DFT results

YTlGe in No. 63 by PBEsol → theoretical band gap 0.0 eV
K3CO3F in No. 167, neutral Vac_{F}, vs. pure elements, 32 atoms/cell by SevenNet-0 (machine-learned potential) → formation energy 5.1 eV
scheelite LaNbO4(001), 11.5 Å thick layer by vdW-DF2 → electron affinity 3.4 eV
ordered Sn0.25Si0.75(010) in No. 42, H-passivated thin film, t = 14.4 Å by PET-MAD-S 1.6 (machine-learned potential) → surface energy relative to the bulk and H2 molecules 0.387 J/m²
ordered Ta0.5Nb0.5P(010) in No. 7, 9.4 Å thick layer by r²SCAN (remark: doubtful: it includes the strain energy of another functional's geometry) → surface energy 2.4 J/m2
zincblende Si0.5Ge0.5, Bi_{Ge}, 1 out of 16 by PBEsol → lattice constant a 5.590 Å, mean distance from the doped site to its 4 nearest neighbours 2.655 Å, change in volume per atom 1.807 %
MoAlSi in P3212 by LDA → density of states within about 0.4 eV of the Fermi level 0.453 states/eV per atom
Zr2IrAuSn2 in R3m by MACE-MPA-0 (machine-learned potential) (remark: without LO-TO splitting) → highest zone-center phonon 179 cm-1
ZrO2 in P42/nmc, (100) surface, 7.2 Å film by r2SCAN+rVV10 (remark: doubtful: it includes the strain energy of another functional's geometry) → surface energy 1.4 J/m2 [lab value: ZrO2 (tetragonal, P42/nmc): mean surface energy = 0.9 J/m² (nanostructure, surface enthalpy, nanocrystalline samples, area from XRD crystallite size, oxide melt solution calorimetry)]
LiBiO3(11-20) in No. 167, 8.1 Å thick layer by LDA → electron affinity 7.2 eV
ordered Ge0.5Si2.5N4 in No. 82 by LDA → lattice constant a 6.455 Å, lattice constant c 6.501 Å
K2PbP3 in R-3m by PBE → volume 25 Å³/atom
beta-Ge3N4 by PBEsol → theoretical widest gap near the Fermi level 1.851 eV, theoretical gap between filled and empty levels 1.851 eV
PtCu5 in No. 12 by PBE → formation energy -0.1 eV/atom
FeI2 in P-3m1, sheet, 2 layers by LDA → density of states within about 0.2 eV of the Fermi level 1.301 states/eV per atom, spin polarisation near the Fermi level -94.97 %, largest spin moment on one atom 3.383 μB
ordered Al0.375Ga0.625Te0.25Se0.375S0.375 in No. 156 by HSE06@PBE → theoretical band gap 1.3 eV
Li2Pt(11-20) in No. 191, 8.3 Å thick layer by PBEsol → theoretical band gap 0.0 eV
Ta2NbAl9 in No. 69, Hf_{Ta}, 1 out of 6 by PBE → lattice constant a 5.465 Å, lattice constant b 8.628 Å, lattice constant c 16.39 Å, mean distance from the doped site to its 12 nearest neighbours 2.857 Å, change in volume per atom 0.919 %
ordered Ta0.5Nb0.5SiC2 in No. 156, In_{Si} (site 1 of 2), 1 out of 8 by WC → density of states within about 0.4 eV of the Fermi level 0.344 states/eV per atom
ordered Sc0.8Al0.2N(100) in No. 12, 4.5 Å thick layer by PBE → work function 3.5 eV
GaAl2Sb3(11-20) in No. 156, 8.7 Å thick layer by r²SCAN → ionization potential 5.0 eV
ThP2 in No. 62 by PBEsol → density of states within about 0.4 eV of the Fermi level 0.205 states/eV per atom
TiMo(100) in No. 65, 9.4 Å thick layer by PBE (remark: doubtful: it includes the strain energy of another functional's geometry) → surface energy 2.4 J/m2
SrMgInAg in I4/mmm by PBEsol → density 5.644 g/cm³, mean distance to the nearest neighbour 3.031 Å, lattice constant a 4.913 Å, lattice constant c 16.31 Å, mean distance from Mg to its 5 nearest neighbours 2.908 Å, mean distance from In to its 5 nearest neighbours 2.995 Å
ordered In0.5Ga0.25Al0.25Sb in No. 115, Ti_{Ga}, 1 out of 4 by PBEsol → lattice constant a 4.495 Å, lattice constant c 12.62 Å, mean distance from the doped site to its 4 nearest neighbours 2.691 Å, change in volume per atom 0.611 %
CuP2 in No. 14 by PBEsol → theoretical widest gap near the Fermi level 0.714 eV, theoretical gap between filled and empty levels 0.714 eV [lab value: band gap = 1.55 eV (optical absorption edge at room temperature)]
rocksalt LaAs(001) in No. 225, 15.3 Å thick layer by WC (remark: doubtful: it includes the strain energy of another functional's geometry) → surface energy 0.7 J/m2
GaBNSb(11-20) in No. 156, 8.6 Å thick layer by PBEsol → mean distance to the nearest neighbour 1.792 Å, distance between the film's outermost nuclei 7.851 Å, shortest distance between two atoms 1.396 Å
Mg4Zn2CdO7 in No. 12 by SevenNet-l3i5 (machine-learned potential) → bulk modulus 154 GPa
ordered ZnS0.75Te0.25(11-20) in No. 156, 7.8 Å thick layer by PBEsol → ionization potential 5.5 eV
Sr2SbCl in No. 156, neutral Vac_{Sb}, vs. pure elements, 36 atoms/cell by MACE-MPA-0 (machine-learned potential) → formation energy 3.3 eV
2H-MoSe2, Re_{Mo}, 1 out of 8 by rev-vdW-DF2 (remark: doubtful) → net spin moment of the cell 0.249 μB, largest spin moment on one atom 0.093 μB